Simulation summary

Ag3Sb (space group Pmmn), +2.25% biaxial strain in the (010) plane by MS0 → volume 19 Å³ per atom [experiment: unstrained Ag3Sb (Pmmn): volume = 19.03 Å³/atom (diffraction)]
1T-HfSe2 (space group P-3m1, no. 164) by rVV10 → volume 26 Å³ per atom
ZrS2 (space group P63mc), +1% uniaxial strain along [11-20] by HSE06+D3 → volume 24 Å³ per atom
Pt5Au intermetallic (space group P4/mmm, no. 123) by HSE12 → volume 16 Å³ per atom
Ti2MoAl intermetallic (space group Fm-3m, no. 225) by DFT-LDA → volume 15 Å³ per atom
alpha-KrF2 (space group I4/mmm) by SevenNet-0+D3(BJ) (machine-learned potential) → volume 20 Å³ per atom
KLiRbIrH6 (space group F-43m) by HSE06 hybrid DFT → volume 14 Å³ per atom
MoSiB4 (space group Immm, no. 71) by HSE06 hybrid DFT → volume 9 Å³ per atom